Task: estimate the HSE06+D3(BJ) result for SeICl (No. 1).
Answer: calculated E_g 1.7 eV

Q: What does r2SCAN give for SrCdH2O2F2 (No. 6)?
A: The ⟨d⟩ from the Sr site to its 6 NNs is 2.461 angstrom.

Task: estimate the vdW-DF3-opt2 result for Ga3AlN4 (P3m1) (+1.2% biaxial strain in the (0001) plane).
Answer: elastic strain energy 4.106 meV/atom and average in-plane normal stress (+ tensile, − compressive) 4.878 GPa

Task: estimate the r2SCAN result for rock-salt InSe (No. 225) (under biaxial strain of +0.75% in the (001) plane) (remark: doubtful: the k-mesh, or the interpolation on it, may be too coarse).
Answer: mean nearest-neighbour distance 2.910 angstrom, min. Se–1NN distance 2.910 angstrom and strain along the (001) plane normal -0.726 %

Task: estimate the HSEsol result for Sc2AlN3 (P-3m1) (-1% biaxial strain in the (0001) plane).
Answer: average volume per atom 10 Å^3/atom

Q: What does r2SCAN give for Cd4PbS4Se (No. 160)?
A: The average volume per atom is 28 Å^3/atom.

Q: What does PBEsol give for Tl2In3Cl2Br3 (Cm) (remark: doubtful: the cell and its end members may not have kept one structure)?
A: The ΔH_mix relative to Tl5Cl2Br3 (C2/m) and In5Cl2Br3 (C2/m) is 0.769 meV/atom.

Q: What does PBEsol give for SrCaZnAs2 (Cmc21) (+0.8% biaxial strain in the (100) plane)?
A: The min. optical phonon freq. at Γ (imag. as negative) is 77.34 1/cm.

Q: What does AM05 give for ScNi2Si (P63/mmc)?
A: The average DOS within approximately ±0.2 eV of the Fermi level is 0.515 states/eV per atom.

Task: estimate the PBE0 result for 1T-HfSe2 (No. 164) (+4.5% shear, axes [1-100] and [0001]).
Answer: calculated minimum vertical band gap 2.879 eV
In the lab, unstrained HfSe2 (1T, P-3m1) shows a smallest direct gap of 2.02 eV (reflectivity).

Task: estimate the PBEsol result for Föppl-structure LiO (+2% biaxial strain in (11-20), no Poisson relaxation).
Answer: calculated minimum vertical band gap 2.118 eV
In the lab, unstrained LiO (P63/mmc) shows an optical gap of 3.0 eV (powder, 295 K, UV/Vis diffuse reflectance).

Q: What does rev-vdW-DF2 give for Hf2Pd3Ag (No. 99)?
A: The average DOS within approximately ±0.2 eV of the Fermi level is 0.356 states/eV per atom.